DFT results

With vdW-DF-C09, we obtain for Sr2TiSnO6 (space group P4/mmm) (at 8 GPa) (remark: doubtful) a mh* (harmonic average over directions) of 1.221 m_e.

Calculations on HgPbO3 (space group R32) (ε_biax = +2% in the (0001) plane) with LAK (remark: doubtful) yield a DOS within ~0.2 eV of EF of 0.082 states/eV per atom.

Calculations on TiN (space group Fm-3m) (at 9 GPa) with DFT-PBEsol yield a compression modulus of 340 GPa. In the lab, TiN (rock-salt, Fm-3m) at ambient pressure shows a bulk modulus of 318 GPa.

With DFT-r2SCAN, we obtain for CdNaO2 (space group P4/mmm) a DOS within ~0.2 eV of EF of 0.947 states/eV per atom and an average electron speed at the Fermi level of 1.989 10⁵ m/s.

Calculations on wurtzstannite Cu2ZnSnS4 with DFT-PBEsol yield a ΔHf of -0.48 eV/atom. In experiments on Cu2ZnSnS4 (I-4), the formation enthalpy is -467.6 kJ/mol, or -0.6058 eV/atom.

With DFT-HSE06, we obtain for Sb7GaAs8 (space group Pm) a calculated E_gap of 0.00 eV.

Calculations on Co (space group Fm-3m) with SevenNet-l3i5 (machine-learned potential) yield a V/N of 10.9 A^3/atom. Experiment gives it a volume of 11.17 Å³/atom (diffraction).

Calculations on Mg3Cd4HgSe8 (space group Pm) (ε_biax = +2% in the (010) plane) with revPBE+D3 yield a V/N of 27.7 A^3/atom.